Simulation summary

According to WC, YFe2Sn2 (I4/mmm) has a calculated energy band gap of 0.00 eV.
According to r²SCAN, SnGe3STeSe2 (Pm) (Pm order with 46% unlike pairs) (remark: doubtful: it includes the strain energy of another functional's geometry) has a total energy with respect to the Pm configuration with 62% unlike-atom pairs of 14.98 meV/atom.
At the HSE06 level, C3H6CrN2O6 (#11) (ε_biax = -1.5% in the (001) plane) shows a calculated minimum direct band gap of 2.860 eV and an orientationally averaged effective hole mass (harmonic average) of 4.708 m0.
At the PBEsol level, Cr3 Ge2 Mo3 (#155) shows a formation energy of -0.15 eV per atom.
At the PBEsol level, alpha-Ta3Ge shows a cell volume per atom of 17.0 A^3/atom.
According to HSE06+D3, C6H7N3OS (#14) (under 1 GPa) has a cell volume per atom of 9.8 A^3/atom. Experimentally, C6H7N3OS (P21/c) at ambient pressure has a volume of 10.88 Å³/atom (293 K, diffraction).
According to HISS, A15 Cr3Rh (ε_biax = -1% in the (001) plane) has a density of states N(E) averaged over approximately E_F ± 0.2 eV of 0.711 states/eV per atom, a ΔE vs. the undeformed cell of 4.700 meV/atom and a half-trace of the in-plane stress tensor (compression negative) of -6.366 GPa.
At the PBEsol level, ordered K0.5Rb0.5UO3 (#225) (ε_[111] = +3%, uniaxial) shows a cell volume per atom of 16.0 A^3/atom.
According to MS2, Ba1 Pt1 Se6 Te1 (#149) (remark: doubtful: it includes the strain energy of another functional's geometry) has a formation energy of -0.44 eV per atom.
At the rev-vdW-DF2+SOC level, Cl6 Cr1 Cu2 (#146) shows a density of states N(E) averaged over approximately E_F ± 0.2 eV of 0.830 states/eV per atom, a maximum atom-resolved spin moment of 2.570 μB and a magnitude of the largest atomic orbital magnetic moment of 0.118 μB.
At the PBEsol+DMFT level, Co1 Pd3 (#129) shows a highest long-lived on-site d-electron moment in the paramagnetic (PM) phase of 1.518 μB, a largest instantaneous d-shell magnetic moment of 1.899 μB and a ratio of the quasiparticle effective mass to the band mass of 2.957.
According to r²SCAN, Bi2 Ni1 O9 Sr3 (#164) has a formation energy of -1.91 eV per atom.